Simulation summary

La2Cd17 intermetallic (R-3m, rhombohedral) | r2SCAN meta-GGA | width of the photon-energy interval showing hyperbolic behaviour 0.00 eV | chroma √(a*² + b*²) 2 | CIE 1976 lightness (L*) 85 | a* (CIE 1976 L*a*b*) 0.00 | b* value 2 | minimum plasma frequency over polarization directions 3.68 eV
KBaYWO6 (F-43m) | r2SCAN meta-GGA | shear modulus G 83 GPa | Young's modulus (Y) 210 GPa
LiIn2Al3S8 (lithium indium aluminum sulfide) (R3m, rhombohedral), bands: hse06, direction: fastest, kelvin: 300, field: 100, length: 50 | ensemble Monte Carlo (on r2SCAN's valleys corrected by HSE06) | average electron velocity over the first 50 nm at 100 kV/cm 2.01 10⁷ cm/s | μe along the field (Monte Carlo) 550 cm²/Vs
CaV2O6 (calcium vanadium oxide) (I4mm, tetragonal) | G0W0@r2SCAN | G0W0 Fermi surface complexity factor for electrons 7.1 | G0W0 electron effective mass along the lightest direction 0.35 mₑ | assured Nv*K* for electrons from one-shot GW 3.7 | assured conduction-band density of states effective mass in the G0W0 approximation 1.22 mₑ
Ti4Ge2N7 (P-3m1, trigonal) | r2SCAN, from the optical spectrum | intraband plasma frequency 3.76 eV
TbYSe2 (terbium yttrium selenide) (R-3m, rhombohedral), (10-14) face | r2SCAN meta-GGA | γ_surf 0.48 J/m2
ZnGa4Se5 (P3m1) | r2SCAN meta-GGA | calculated Kane energy at the minimum direct band gap 2.58 eV
Ru2Ir2BeSi2 (ruthenium iridium beryllium silicide) (Pnma, orthorhombic) | r2SCAN meta-GGA | formation energy with respect to competing phases 54 meV atom⁻¹ | cohesive energy of the solid 6.29 eV per atom | density of states at the Fermi energy 0.43 per eV per atom
Ag6PbSnGe6Si2P12 (Cm, monoclinic) | r2SCAN meta-GGA | total magnetic moment per atom 0.00 μB/atom
LiAlO2 (Pna21) | r2SCAN meta-GGA | theoretical density 2.72 g/cm³ | formation energy with respect to competing phases 6 meV atom⁻¹ | cohesive energy of the solid 5.67 eV per atom [measured: density = 2.685 g/cm³ (β, orthorhombic)]
KCu2SiS2F3 (0 0 1) surface (P-4, tetragonal) | r2SCAN meta-GGA | γ_surf 0.04 J/m2
Be4S5 (C2/c) | r2SCAN meta-GGA | V/N 15.3 A^3/atom
Ag2CuTaTe4 (P-42m), temperature: 300 | r2SCAN meta-GGA | c-axis κ_lat at 300 K from first-principles Boltzmann transport (r²SCAN) 3.23 W m-1 K-1
YMg5Pd (Cmcm) | r2SCAN meta-GGA | bulk modulus B0 52 GPa
ordered In0.5Ga0.5Se (R3m, rhombohedral) | HSE06 hybrid DFT | calculated smallest direct gap 1.27 eV | calculated energy gap including spin-orbit interaction 1.23 eV
ZnAl2SiAs4 (I-42m) | r2SCAN meta-GGA | bulk modulus B0 76 GPa
Ba3AgBi4O12 (barium silver bismuth oxide) (I4/mmm, tetragonal) | r2SCAN meta-GGA | shear modulus G 59 GPa | Young's modulus (Y) 152 GPa
Fe23O25 (iron oxide) (P-1, triclinic) | r2SCAN+U | bulk modulus B0 170 GPa [measured: Fe0.92O (alloy, rock-salt (B1), Fm-3m): bulk modulus = 147 GPa (298 K, isothermal, pressure derivative fixed at 4, diamond-anvil x-ray diffraction)]
Zr3WN6 (zirconium tungsten nitride) (Cmc21, orthorhombic) | r2SCAN meta-GGA | total magnetic moment per atom 0.00 μB/atom
CsPt9CuSiAs2 (Amm2, orthorhombic) | r2SCAN meta-GGA | plasma energy ħω_p (r2SCAN) 2.72 eV | line resistivity at 8 nm linewidth and 300 K (square cross-section, r2SCAN) 57.8 micro-ohm cm | phonon contribution to the resistivity at 77 K (Ziman formula, r2SCAN meta-GGA) 12.72 micro-ohm cm | Drude momentum relaxation time at T = 300 K calculated with r²SCAN 10.1 fs | temperature coefficient of the phonon-limited resistivity at 300 K in r2SCAN 0.350 % per K | resistivity anisotropy ρ_max/ρ_min 11.75
Ba4Re6O19 (barium rhenium oxide) (I23, cubic) | r2SCAN, Reuss's bound at 300 K | r2SCAN-calculated K_Reuss at 300 K 131.9 GPa
CoMoTe4 (cobalt molybdenum telluride) (P3m1, trigonal) | r2SCAN+rVV10 | theoretical density 7.58 g/cm³ | formation energy with respect to competing phases 37 meV atom⁻¹ | cohesive energy of the solid 3.71 eV per atom | density of states at the Fermi energy 0.26 per eV per atom
LuNbO3 (lutetium niobium oxide) (Amm2, orthorhombic) | r2SCAN with independent particles and HSE06's gap, at 589 nm | birefringence at 589 nm (if below the direct band gap) 1.161 | refractive index at 589 nm (for photon energies below the direct gap) 2.91
tetragonal TlInTe2 | r2SCAN+rVV10 | V/N 33.0 A^3/atom [measured: volume = 32.38 Å³/atom (diffraction)]
CsCuPTe2Se (P21/c) | r2SCAN meta-GGA | E_form -0.51 eV per atom
La8Mg2P3S6 (P2/m) | r2SCAN+rVV10, from the optical spectrum | intraband plasma frequency 3.08 eV
CsCuZnTiS4 (P2, monoclinic) | HSEsol | E_form -1.14 eV per atom
NbMoSi (Fmmm) | DFT (PBEsol) | theoretical density 7.98 g/cm³ | formation energy with respect to competing phases 120 meV atom⁻¹ | density of states at the Fermi energy 0.82 per eV per atom
cubic Gd2O3, temperature: 300 | Boltzmann equation in PET-OMat, on a structure that the potential relaxed and DFT didn't | mode-averaged relative phonon linewidth ⟨Γ/ω⟩ (MLFF + BTE, 300 K) 1.96 % | proportion of lattice thermal conductivity due to interband phonon tunnelling at 300 K (Boltzmann transport, machine-learned interatomic potential) 9.36 % | fraction of the scattering of heat-carrying phonons arising from four-phonon (4ph) processes at 300 K in a Boltzmann transport calculation with a machine learning interatomic potential (MLIP) 3.2 % | Λ at κ_cum/κL = 0.5 (MLP-based phonon BTE, 300 K) 124.8 nm
galena (PbS) (Fm-3m) | r2SCAN+rVV10 | bulk modulus B0 61 GPa [measured: bulk modulus = 59.3 GPa (galena)]
BeSiP2 (Pna21, orthorhombic) | r2SCAN meta-GGA | optical permittivity ε_opt 8.71 | lowest optical phonon frequency at Γ 138 cm^-1 | maximum phonon frequency ω_max at Γ (with NAC) 609 cm^-1 | mean polar phonon frequency 452 cm^-1
MgIr2Ga2 intermetallic (P-3m1, trigonal) | r2SCAN+rVV10 | shear modulus G 24 GPa | Young's modulus (Y) 67 GPa